When Rb₂WCl₆ (Fm3̄m, No. 225) (at a pressure of 2 GPa) is calculated with r2SCAN, the V/N is 25.0 Å3/atom. As measured, Rb2WCl6 (Fm-3m) at ambient pressure has a volume of 27.42 Å³/atom (293 K, diffraction).
When β-Ge₃N₄ (P6₃/m, No. 176) (uniaxially strained by +2.25% along [11̄00]) is calculated with LDA, the V/N is 12.6 Å3/atom.
We ran LDA on 1T-SnSe2 (P-3m1) and found that its V/N is 24.4 Å3/atom. When it is measured, the volume is 25.74 Å³/atom (diffraction).
We ran SevenNet-0 (machine-learned potential) on BaCaRu₂O₆ (Imm2, No. 44) and found that its V/N is 12.7 Å3/atom.
We ran PBEsol+U on MgO and found that its V/N is 9.5 Å3/atom. As measured, it has a volume of 9.35 Å³/atom (300 K, diffraction).
When HgCdSeTe (P3m1, No. 156) is calculated with PW91+U, the V/N is 33.4 Å3/atom.
When Cd3SeTe2 (Imm2) is calculated with PBEsol, the V/N is 31.8 Å3/atom.
When zinc-blende HfN is calculated with PBEsol, the V/N is 14.4 Å3/atom. Experimentally, HfN (Fm-3m) has a volume of 11.53 Å³/atom (diffraction).
We ran PBEsol on Mg3Zn5O8 (Pm) and found that its V/N is 12.5 Å3/atom.
When Zr₂TaNbSi₄ (P2/m, No. 10) is calculated with r2SCAN, the V/N is 18.2 Å3/atom.
We ran PBEsol on La3FeAl2O9 (P4/mmm) (-3% biaxial strain in the (001) plane) and found that its V/N is 10.4 Å3/atom.
When LaBiAl₂O₆ (Imm2, No. 44) is calculated with PBEsol, the V/N is 10.8 Å3/atom.
When WRuC (R3m, No. 160) is calculated with PBEsol, the V/N is 11.5 Å3/atom.
When α-MgCl₂ (R3̄m, No. 166) ((0001) plane strained biaxially by +2.4%) is calculated with MACE-MPA-0+D3(BJ) (machine-learned potential), the V/N is 22.6 Å3/atom. As measured, unstrained MgCl2 (R-3m) has a volume of 21.88 Å³/atom (diffraction).
When KYZr₂O₆ (Amm2, No. 38) is calculated with SevenNet-0 (machine-learned potential), the V/N is 14.7 Å3/atom.
When GaAlNAs (P3m1, No. 156) is calculated with PBE, the V/N is 16.6 Å3/atom.
When Ge is calculated with rSCAN, the V/N is 23.0 Å3/atom. In experiments on it, the volume is 22.64 Å³/atom (298 K, diffraction).
When HfZrN₂ (P6̄m2, No. 187) is calculated with PET-MAD-S 1.6 (machine-learned potential), the V/N is 11.8 Å3/atom.
When TaNbP₂ (Imm2, No. 44) ((001) plane strained biaxially by +2%) is calculated with PET-MAD-S 1.6 (machine-learned potential), the V/N is 16.2 Å3/atom.
We ran PBEsol on AlTaO₄ (Cmc2₁, No. 36) and found that its V/N is 11.9 Å3/atom. In the lab, AlTaO4 (C2/m) shows a volume of 11.73 Å³/atom (diffraction).
We ran PBE on MgY₂GeS₆ (P6̄m2, No. 187) (at a pressure of 8 GPa) and found that its V/N is 21.3 Å3/atom.
We ran BKS (force field) on orthorhombic tridymite (SiO₂) (C222₁, No. 20) ((001) plane strained biaxially by +2%) and found that its V/N is 15.5 Å3/atom. In the lab, unstrained SiO2 (C2221) shows a volume of 15.08 Å³/atom (diffraction).
When BaTiO2S (P4/mmm) (at 2.5 GPa) is calculated with MACE-MPA-0+D3(BJ) (machine-learned potential), the V/N is 15.7 Å3/atom.
We ran SevenNet-0 (machine-learned potential) on IrCo₂Pt (I4̄m2, No. 119) and found that its V/N is 13.1 Å3/atom.